Compound; Space group; System; Functional; Remark; Calculated electronic band gap [eV]; measured
Ca₅In; C2/m; -; LDA; -; 0.00; -
scheelite-type PbWO₄; -; uniaxial strain ∥ [001]: -0.5%; r²SCAN; -; 3.55; unstrained PbWO4 (I41/a): band gap 4.7 eV (thermoluminescence and photocurrent)
LaIrCoO₆; P312; pressure: 2 GPa; HSE06; doubtful; 1.01; -
TaTiSi4; P2/c; +1.5% biaxial strain in the (100) plane, other dimensions held; HSE06; -; 0.00; -
LaCoGe; P4/nmm; antiferromagnetic order between adjacent (001) planes; HISS; -; 0.00; -
C₇H₆N₄Te; P-1; -; HSE06+D3(BJ); -; 2.24; -
ZrTi2PdSi4; Pm; +2.4% biaxial strain in the (010) plane, other dimensions held; AM05; -; 0.00; -
Mg₂Cd₄Se₅S; P1; lattice parameters set to Mg₂Hg₄Se₅S values; HSE06; -; 2.12; -